Computed values

Ti2Hf3Nb2C7 (Imm2, orthorhombic), +1.5% biaxial strain in the (001) plane | MACE-MPA-0 (machine-learned potential) | atomic volume 12 A^3/atom
GaAl3Sb4 (P-4m2, tetragonal) | LDA | a-axis length 4.323 Å | c-axis length 12.22 Å | crystal density 4.636 g cm⁻³ | ⟨d_NN⟩ 2.645 Å
SiO2 (P6222, hexagonal), +1% biaxial strain in the (0001) plane | PBE+D3(BJ) (remark: doubtful) | reciprocal of the direction-averaged inverse hole effective mass 3.158 m_0
WMoS4, 2D slab | Stillinger-Weber (force field) (remark: without LO-TO splitting) | maximum zone-center phonon frequency (no LO-TO splitting) 498 cm-1
YHf2Zr (P-6m2) | vdW-DF-C09 (remark: without LO-TO splitting) | maximum zone-center phonon frequency (no LO-TO splitting) 159 cm-1
GeSi2N4 (Imma, orthorhombic), +1.6% biaxial strain in the (001) plane | PBEsol+D3(BJ) | calculated direct band gap 1.815 eV
CdCl2 (R-3m, rhombohedral) | vdW-DF-C09 | second-order elastic constant C33 29.26 GPa | second-order elastic constant C44 8.72 GPa | Voigt-Reuss-Hill Poisson ratio ν_VRH 0.302
Ca2BiTaO6 (P21/c, monoclinic), at 16 GPa | r2SCAN+rVV10 | atomic volume 12 A^3/atom
TiBiFe2O6 (R3, rhombohedral), -2.25% uniaxial strain along [11-20] | PBE (remark: doubtful: the cells may differ in a second way, such as a distortion that only some of them made, so their differences needn't come from the stated change) | net magnetization 0.0 μB per atom
Ga3AlN4 (Cm), +2.4% uniaxial strain along [001], other dimensions held | HSE06@PBE | calculated direct band gap 3.504 eV; vs experimental value: Ga3AlN4 (alloy, P63mc): band gap 3.95 eV (film, 106 nm, 300 K, spectroscopic ellipsometry)
TaNbW2S8 (P-6m2, hexagonal) | WC | density of states N(E) averaged over approximately E_F ± 0.4 eV 0.341 states/eV per atom
GaCu2 (I4/mmm, tetragonal) | PBE | density of states N(E) averaged over approximately E_F ± 0.2 eV 0.267 states/eV per atom | average v_F 10.47 10⁵ m/s